DFT results

compound & space group & system & theory & remark & atomic volume [A^3/atom] & experiment \\
\hline
isoferroplatinum (FePt$_3$) & - & uniaxial strain ε = -1.5% along [110] & mBEEF & not the ground state & 14.1 & unstrained FePt3 (Pm-3m): volume 14.42 Å³/atom (diffraction) \\
AsAuKRb & Ama2 & 3 GPa & r²SCAN & - & 28.1 & - \\